## (010) HfSiO4 surface in Cmmm, 16.4 Å film
r²SCAN results
surface energy: 1.53 J/m^2

## TaCu2LaBa2O8 in P4/mmm, substitutional In impurity at the Cu site, 1 in 4
GGA-PBEsol results
electronic DOS in a window of about ±0.4 eV centered on the Fermi energy: 0.100 states/eV per atom

## (001) Al2GaAs3 surface in Immm, 16.8 Å film
LDA results
calculated E_gap: 0.00 eV

## Sc2SiGeO7 in Cm
rigid-ion Morse (force field) results
V/N: 12.1 Å3/atom

## Ti2Ni2GeSi in Pmn21
optB88-vdW results
electronic DOS in a window of about ±0.4 eV centered on the Fermi energy: 0.531 states/eV per atom

## InGa2As3 in P3m1, (11-20) surface, 8.3 Å film
GGA-PBE results
electron affinity: 3.97 eV

## ordered Hf0.75Zr0.25Se2, atomically thin sheet
PET-OMat-S+D3(BJ) (machine-learned potential) results
formation enthalpy: -1.24 eV atom⁻¹

## (100) ZnNaAs surface in P4/nmm, 10.3 Å film
GGA-PBEsol results
ionisation energy: 3.70 eV

## NiZnSn2 in P-3m1, Ag substituting for Zn, under -2% of biaxial strain in the (0001) plane, 11.1% Ag
r²SCAN results
electronic DOS in a window of about ±0.4 eV centered on the Fermi energy: 0.344 states/eV per atom

## (100) PdCoSi2 surface in P2_1, 9.2 Å film
GGA-PBE results
electronic DOS in a window of about ±0.2 eV centered on the Fermi energy: 0.438 states/eV per atom

## In2TeSe in Cm, sheet, 2 layers
PBE+D3(BJ) results
hole eff. mass (directional harmonic avg.): 1.927 m₀

## (001) TiLiO2 surface in I4_1/amd, 6.3 Å film
LDA results
remark: doubtful: it includes the strain energy of another functional's geometry
surface energy: 1.15 J/m^2

## Ga2Li3 in R-3m, neutral antisite Li on the Ga sublattice, 35-atom cell, Ga-rich
PET-MAD-S 1.6 (machine-learned potential) results
ΔEf: 1.47 eV

## (100) Al4Ba surface in I4/mmm, 6.8 Å film
WC results
remark: doubtful: it includes the strain energy of another functional's geometry
surface energy: 0.98 J/m^2

## AgCoSiGe in Pmc2_1
GGA-PBEsol results
mean interatomic distance between germanium and its 2 nearest neighbouring atoms: 2.355 Å

## Sn2CdMgO6 in R3
SevenNet-0+D3(BJ) (machine-learned potential) results
formation enthalpy: -1.89 eV atom⁻¹

## HfO2 in Pbca, (001) surface, 5.0 Å film
GGA-PBEsol results
ionisation energy: 7.38 eV

## AlGaIn2O6 in Cm
RPBE results
remark: doubtful: it includes the strain energy of another functional's geometry
alloy formation enthalpy from the Cm parent compounds Ga3AlO6 and In3AlO6: 14.63 meV atom⁻¹

## (110) RbCs2I3 surface in I4/mmm, 3.8 Å film
PET-MAD-S 1.6 (machine-learned potential) results
surface energy: 0.10 J/m^2

## (010) GaIn2P3 surface in Imm2, 12.1 Å film
HSE06@PBE results
ionisation energy: 5.48 eV

## (010) ordered W0.5Mo0.5O2 surface in Cmmm, 14.0 Å film
GGA-PBE results
calculated E_gap: 0.00 eV

## Nb2N3 in P-3m1, (10-10) surface, 10.4 Å film
GGA-PBEsol results
calculated E_gap: 0.00 eV

## BiPbBaSbS6 in Cm
PET-MAD-S 1.6 (machine-learned potential) results
formation enthalpy: -0.75 eV atom⁻¹

## TaNbC2 in P-3m1, Sb substituting for Nb, 12.5% Sb
GGA-PBE results
electronic DOS in a window of about ±0.4 eV centered on the Fermi energy: 0.353 states/eV per atom

## MoTaN2 in P3m1, substitutional W impurity at the Mo site (site 2 of 2), 1 in 8
GGA-PBEsol results
cell length a: 2.872 Å
lattice constant c: 11.47 Å
mean dopant-site bond length (CN = 6): 2.190 Å
change in cell volume per atom: 0.095 %

## (001) lacunar spinel Ta4GaSe8 surface, 15.5 Å film
GGA-PBE results
calculated E_gap: 0.00 eV
lab value: bulk Ta4GaSe8 (F-43m): band gap = 0.2 eV (single crystal, pristine insulating state, approximate, scanning tunnelling microscopy)

## Ru2HgSi in P4/mmm
GGA-PBE results
V/N: 15.1 Å3/atom

## (11-20) In4AuCo surface in R-3m, 6.8 Å film
GGA-PBE results
electronic DOS in a window of about ±0.2 eV centered on the Fermi energy: 0.716 states/eV per atom

## rock-salt YN in Fm-3m, Zr substituting for Y, 12.5% Zr
GGA-PBEsol results
calculated electronic gap between occupied and empty levels: 0.000 eV

## TaNbC in P3m1, (11-20) surface, 7.8 Å film
GGA-PBE results
avg. NN distance rNN: 2.127 Å
height difference between the highest and lowest nuclei in the film: 6.121 Å
smallest interatomic separation: 2.094 Å

## alumotantite (TaAlO4), (010) slab, 17.1 Å film
GGA-PBEsol results
ionisation energy: 7.01 eV

## (11-20) Ca2N surface in R-3m, 8.9 Å film
GGA-PBE results
work function Φ: 2.28 eV
lab value: Ca2N (R-3m): work function = 3.5 eV (photoemission)